- B₄LuRh₄ in P4₂/nmc: DFT (PBE) K0 235 GPa
- AlLaSi₂ in P-3m1: r2SCAN meta-GGA V/N 21.7 Å3/atom [experiment: volume 21.80 Å³/atom (diffraction)]
- BaBeO₄Ti in P6₃: r2SCAN meta-GGA V/N 14.4 Å3/atom
- Re₂STe₃ in P-1: r2SCAN+rVV10 total magnetic moment per atom 0.00 μB per atom
- orthorhombic LiMnO₂: r2SCAN meta-GGA E_form -2.20 eV per atom [experiment: formation enthalpy -839.4 kJ/mol (powder, 300 K)]
- FeNbO4 in I41md: r2SCAN+U largest altermagnetic band splitting 0.61 eV, mean altermagnetic spin-splitting energy ⟨ΔE⟩ 0.102 eV, energy by which the lowest altermagnetic ordering is favored over its best non-AM competitor 32.0 meV per magnetic atom
- MnCrO4 in Cmmm: r2SCAN meta-GGA E_form -2.08 eV per atom
- Pt₂Si₂Tm in P4/nmm: DFT (PBE) E_form -1.05 eV per atom
- Cu₂Hg₅Na₄S₈ in C2/m: r2SCAN meta-GGA total magnetic moment per atom 0.00 μB per atom
- Ru₃ScSn₂ in P-3m1: r2SCAN meta-GGA E_form -0.47 eV per atom
- K₂Te₇ in P-1, spin-unpolarized: r2SCAN+rVV10 calculated density 5.05 g/cm^3, cohesive energy of the solid 2.61 eV per atom
- HoOsB2 in Pnma: DFT (PBE) E_form -0.59 eV per atom